DFT results

| Formula | Space group | Functional | Average volume per atom [Å³/atom] | experiment |
|---|---|---|---|---|
| VZr5Sb2 | I4/mcm | r2SCAN | 21.8 | - |
| MnCuAg2O4 | C2/m | r2SCAN+U | 12.1 | - |
| P4O7S | P-1 | r2SCAN+rVV10 | 15.0 | - |
| UCa3O6 | R-3 | r2SCAN | 15.2 | UCa3O6 (P21): volume = 14.16 Å³/atom (diffraction) |
| CdAg2GeSe4 | I-4 | HSE06 | 26.7 | - |
| Ba3Lu4O9 | R3 | r2SCAN+rVV10 | 16.0 | volume = 16.24 Å³/atom (diffraction) |
| melilite-type Be2Y2SiO7 | - | r2SCAN | 10.5 | volume = 10.50 Å³/atom (diffraction) |
| Ta2Ba3O8 | R-3m | r2SCANh | 17.4 | - |
| Co6MnSi | Amm2 | r2SCAN | 11.1 | - |
| Co4VTa | F-43m | r2SCAN | 12.3 | - |
| Ti4Sr3BaO12 | P4/mmm | HSE06 | 12.0 | - |
| Cd4MgTe5 | I-4 | r2SCAN+rVV10 | 34.3 | - |
| lithium niobate-type ZnGeO3 | - | HSE06 | 9.5 | - |
| NbMg2N3 | C2/c | HSE06 | 12.2 | - |
| TmZr5 | P-62m | r2SCAN | 24.3 | - |
| GaS | R3m | HSE06+D3 | 20.8 | GaS (P63/mmc): volume = 21.57 Å³/atom (diffraction) |
| Fe5GeB2 | I4/mcm | r2SCAN+rVV10 | 10.2 | - |
| Ag3AsS4 | Pmn2_1 | r2SCAN+rVV10 | 21.8 | volume = 22.33 Å³/atom (diffraction) |
| AcVO4 | P21/c | r2SCAN+rVV10 | 14.7 | - |
| Bi2Sn2La5 | Cmce | r2SCAN | 34.4 | - |
| CdBaPF | P4/nmm | r2SCAN | 22.5 | - |
| CdSr3O4 | Pm-3m | r2SCAN | 16.1 | - |
| wurtzite-derived Mg2SbN3 | - | r2SCAN+rVV10 | 13.4 | - |
| Nd2Co2SiC | Immm | r2SCAN | 17.7 | volume = 17.99 Å³/atom (296 K, diffraction) |
| Pb7Hg | Fm-3m | r2SCAN | 30.3 | - |
| Ga3Sc9O2 | P-3m1 | r2SCAN | 17.8 | - |
| La2HgS4 | I-42d | r2SCAN | 28.6 | - |
| Hf4GaN2 | P63/mmc | r2SCAN | 15.4 | - |
| In6PdSr | P4/mmm | r2SCAN+rVV10 | 25.6 | - |
| Pt2HoSi | Pnma | r2SCAN | 17.2 | - |
| AlGeTe3 | P-31m | r2SCAN+D4 | 30.1 | - |
| BaGa2As2O7 | R32 | r2SCAN | 17.3 | - |